HgCu3Te4 (P-43m, cubic); SevenNet-l3i5 (machine-learned potential); ΔHf: 0.00 eV per atom
Al2SeS (P-3m1, trigonal); LDA; lowest optical-branch frequency at the BZ center (negative for an imaginary mode): 23.12 cm-1
IrCo3Ag (R3m); BEEF-vdW; density of states N(E) averaged over approximately EF ± 0.2 eV: 1.131 states/eV per atom; spin polarization P close to the Fermi level: -52.13 %; maximum spin magnetic moment on a single atom: 1.842 μB
CoRh (Pnma); r2SCAN; atomic volume: 12.6 Å³/atom
SiSn (P4122); LDA; calculated band gap: 0.00 eV
SnZnY2O6 (C2/m, monoclinic), at 7.5 GPa; PBEsol; calculated band gap: 2.80 eV
Al2Ga4NSb5 (Pm, monoclinic); r2SCAN; volumetric mass density: 5.134 g/cm³; mean nearest-neighbour (NN) spacing: 2.422 angstrom; lattice parameter a: 7.238 angstrom; lattice constant b: 4.192 angstrom; c-axis length: 10.19 angstrom; β (conventional cell): 90.25 °
AgCs2SbF6 (Fm-3m, cubic); PBEsol; onset of the high-absorption region (α ≥ 10/μm): 2.907 eV; optical reflectivity at a wavelength of 589 nm: 11.16 %; refractive index n (λ = 589 nm): 2.003; 589 nm extinction coefficient: 0.000; refractive index n (λ = 193 nm): 1.657; 193 nm extinction coefficient: 0.368
MgNi2O4 (I41/a), no spin; HSEsol; calculated band gap: 0.00 eV
ZrCuF6 (I4/m, tetragonal); HSE06+D3(BJ); net spin moment: 0.12 μB/atom
SnPbO3 (R-3, rhombohedral), at 10 GPa; SCAN0; calculated band gap: 4.50 eV [expt.: SnPbO3 (Fd-3m) at ambient pressure: band gap 2.8 eV (powder, UV-vis diffuse reflectance)]
C4HAs5 (P21/c, monoclinic); HSE06+D3(BJ); calculated band gap: 1.06 eV